Calculated properties

According to GGA-PBEsol, a Ta(Ca) center (site 2 of 2) in CaPd₃Si₂ in Imm2 (1 in every 6 substituted) has a lattice constant a of 7.163 Å, a lattice constant b of 9.639 Å, a lattice constant c of 5.604 Å, a mean distance from the doped site to its 20 nearest neighbours of 3.274 Å and a change in volume per atom of -2.013 %.
At the r²SCAN level, an In(Si) center in Ag₂CuSiS₄ in I-4 (1 in every 4 substituted) shows a lattice constant a of 5.595 Å, a lattice constant c of 10.53 Å, a mean distance from the doped site to its 4 nearest neighbours of 2.451 Å and a change in volume per atom of 2.393 %.
According to r²SCAN, a Nb(Ta) center (next to 2 Ta and 6 W) in Ta₃W₁₃ in Amm2 (1 in every 6 substituted) has a lattice constant a of 6.376 Å, a lattice constant b of 9.021 Å, a lattice constant c of 9.028 Å, a mean distance from the doped site to its 8 nearest neighbours of 2.773 Å and a change in volume per atom of -0.006 %.
According to r²SCAN, a Zr(Hf) center in CaHf₂Ir₂ in I4/mmm (1 in every 10 substituted) has a lattice constant a of 4.451 Å, a lattice constant c of 11.10 Å, a mean distance from the doped site to its 4 nearest neighbours of 2.685 Å and a change in volume per atom of 0.215 %.
According to GGA-PBEsol, a S(Se) center in Pt₂AgSe₄ in I4₁/amd (1 in every 16 substituted) has a lattice constant a of 7.538 Å, a lattice constant c of 10.63 Å, a mean distance from the doped site to its 4 nearest neighbours of 2.426 Å and a change in volume per atom of -0.895 %.
According to r²SCAN, Ti₆NbBi in Amm2 has a lattice constant a of 4.541 Å, a lattice constant b of 6.724 Å, a lattice constant c of 9.475 Å, a density of 6.763 g/cm³, a mean distance to the nearest neighbour of 2.753 Å and a mean distance from Ti to its 10 nearest neighbours of 2.909 Å.
According to r²SCAN, a S(Te) center in Cu₂HgSiSe₂Te₂ in C2 (1 in every 8 substituted) has a lattice constant a of 12.62 Å, a lattice constant b of 5.930 Å, a lattice constant c of 5.910 Å, a mean distance from the doped site to its 4 nearest neighbours of 2.396 Å and a change in volume per atom of -2.181 %.
At the GGA-PBEsol level, a N(O) center (next to 1 Ge) in U₂SiGeO₈ in I-4 (N doping level: 12.5%) shows a lattice constant a of 5.002 Å, a lattice constant c of 10.91 Å, a mean distance from the doped site to its nearest neighbour of 1.805 Å and a change in volume per atom of -1.597 %.
At the r²SCAN level, Zr substituting for La (site 3 of 5) in La12In3Ga in P4/mmm (1 in 24) shows a lattice constant a of 4.987 Å, a lattice constant c of 20.25 Å, a mean distance from the doped site to its 12 nearest neighbours of 3.445 Å and a change in volume per atom of -1.590 %.
According to HSE, a S(O) center (site 1 of 6) in La₃LuO₆ in Pm (1 in every 18 substituted) has a lattice constant a of 4.210 Å, a lattice constant b of 6.205 Å, a lattice constant c of 6.380 Å and a mean distance from the doped site to its 2 nearest neighbours of 2.658 Å.
At the GGA-PBEsol level, a Pb(Sn) center in Cu₂HgSnSe₄ in Pmn2₁ (1 in every 4 substituted) shows a lattice constant a of 8.223 Å, a lattice constant b of 7.032 Å, a lattice constant c of 6.725 Å, a mean distance from the doped site to its 4 nearest neighbours of 2.709 Å and a change in volume per atom of 0.788 %.
At the GGA-PBEsol level, a Mg(In) center (site 3 of 3) in In₆AlSb₇ in P1 (1 in every 12 substituted) shows a lattice constant a of 6.451 Å, a lattice constant b of 7.920 Å, a lattice constant c of 10.19 Å, a mean distance from the doped site to its 4 nearest neighbours of 2.785 Å and a change in volume per atom of -0.788 %.
According to GGA-PBEsol, Hf substituting for Yb in YbVO4 in I41/amd (1 in 6) has a lattice constant a of 6.946 Å, a lattice constant c of 6.164 Å, a mean distance from the doped site to its 8 nearest neighbours of 2.210 Å and a change in volume per atom of -1.515 %.
At the r²SCAN level, a Hf(Ti) center in TiBi₄ in C2/c (1 in every 6 substituted) shows a lattice constant a of 10.36 Å, a lattice constant b of 10.32 Å, a lattice constant c of 5.705 Å, a mean distance from the doped site to its 10 nearest neighbours of 3.024 Å and a change in volume per atom of 0.702 %.
According to r²SCAN, a Ga(Pt) center (site 2 of 3) in Sr₂Pt₄NiGe₃ in P-4m2 (Ga doping level: 25%) has a lattice constant a of 4.311 Å, a lattice constant c of 10.41 Å, a mean distance from the doped site to its 4 nearest neighbours of 2.598 Å and a change in volume per atom of 1.076 %.
At the HSE06+D3 level, a Zn(S) center (3-fold site) in Sb₂AsS₂ in C2/m (Zn doping level: 8.33%) shows a lattice constant a of 10.96 Å, a lattice constant b of 3.903 Å, a lattice constant c of 12.82 Å, a mean distance from the doped site to its 3 nearest neighbours of 2.744 Å and a change in volume per atom of 2.028 %.
At the r²SCAN level, GaAl₄As₂Sb₃ in R3m shows a lattice constant a of 4.223 Å and a lattice constant c of 51.74 Å.
According to GGA-PBEsol, UFe2Si2 in I4/mmm has a lattice constant a of 3.903 Å and a lattice constant c of 9.153 Å. Measurements on it find a = 3.945 Å.
At the r²SCAN level, Sb substituting for Ge (site 1 of 2) in Zn3Ga2Ge3N8 in P-4 (16.7% Sb) shows a lattice constant a of 4.565 Å, a lattice constant c of 9.002 Å, a mean distance from the doped site to its 4 nearest neighbours of 2.040 Å and a change in volume per atom of 3.134 %.
At the r²SCAN level, ordered Mg₀.₅Hg₀.₅Se in P2₁/m shows a lattice constant a of 4.045 Å, a lattice constant b of 6.864 Å and a lattice constant c of 7.131 Å.
At the GGA-PBEsol level, a Hf(Gd) center in GdH₂O₂Cl in P2₁/m (1 in every 4 substituted) shows a lattice constant a of 6.185 Å, a lattice constant b of 3.594 Å, a lattice constant c of 6.484 Å, a mean distance from the doped site to its 6 nearest neighbours of 2.189 Å and a change in volume per atom of -1.707 %.
According to r²SCAN, a Ru(Ni) center in Ni₂In₃ in P-3m1 (1 in every 12 substituted) has a lattice constant a of 4.400 Å, a lattice constant c of 5.304 Å, a mean distance from the doped site to its 11 nearest neighbours of 2.786 Å and a change in volume per atom of 1.083 %.
At the r²SCAN level, a Ge(B) center in chalcopyrite CuBSe₂ in I-42d (1 in every 8 substituted) shows a lattice constant a of 5.331 Å, a lattice constant c of 9.956 Å, a mean distance from the doped site to its 4 nearest neighbours of 2.490 Å and a change in volume per atom of 4.626 %.
According to r²SCAN, an Al(Zn) center (site 5 of 5) in Mg₂Zn₅S₆Se in R3m (1 in every 15 substituted) has a lattice constant a of 3.907 Å, a lattice constant c of 66.87 Å, a mean distance from the doped site to its 4 nearest neighbours of 2.294 Å and a change in volume per atom of 0.702 %.
According to r²SCAN, a Ni(Mg) center in B3 MgSe (1 in every 27 substituted) has a lattice constant a of 5.931 Å, a mean distance from the doped site to its 4 nearest neighbours of 2.434 Å and a change in volume per atom of -0.795 %.
According to r²SCAN, VCrMnGe in F-43m (remark: doubtful) has a lattice constant a of 5.826 Å, a density of 7.741 g/cm³, a mean distance to the nearest neighbour of 2.523 Å and a shortest distance between two atoms of 2.523 Å.
At the r²SCAN level, Rb substituting for Ba in BaAuGe in P63/mmc (25% Rb) shows a lattice constant a of 4.434 Å, a lattice constant c of 10.13 Å, a mean distance from the doped site to its 12 nearest neighbours of 3.774 Å and a change in volume per atom of 1.998 %.
At the r²SCAN level, Mo substituting for Ag in AgC2N3 in Pnma (1 in 8) shows a lattice constant a of 15.73 Å, a lattice constant b of 3.528 Å, a lattice constant c of 6.457 Å, a mean distance from the doped site to its 2 nearest neighbours of 2.091 Å and a change in volume per atom of 1.619 %.
According to GGA-PBEsol, a Fe(Pt) center (site 2 of 5) in VPt₁₂Pd₃ in P4/mmm (Fe doping level: 4.17%) has a lattice constant a of 3.895 Å, a lattice constant c of 15.48 Å, a mean distance from the doped site to its 12 nearest neighbours of 2.727 Å and a change in volume per atom of -0.407 %.
According to rVV10, SnGeSSe₃ in P-1 has a lattice constant a of 3.778 Å, a lattice constant b of 6.561 Å and a lattice constant c of 12.39 Å.
At the r²SCAN level, an Al(Pd) center in TaPd in P4/nmm (1 in every 16 substituted) shows a lattice constant a of 3.290 Å, a lattice constant c of 6.062 Å, a mean distance from the doped site to its 14 nearest neighbours of 2.927 Å and a change in volume per atom of 0.101 %.
At the r²SCAN level, Hf₃Co₂Au₃ in P-62m shows a lattice constant a of 6.973 Å, a lattice constant c of 3.187 Å, a density of 15.39 g/cm³, a mean distance to the nearest neighbour of 2.669 Å and a shortest distance between two atoms of 2.626 Å.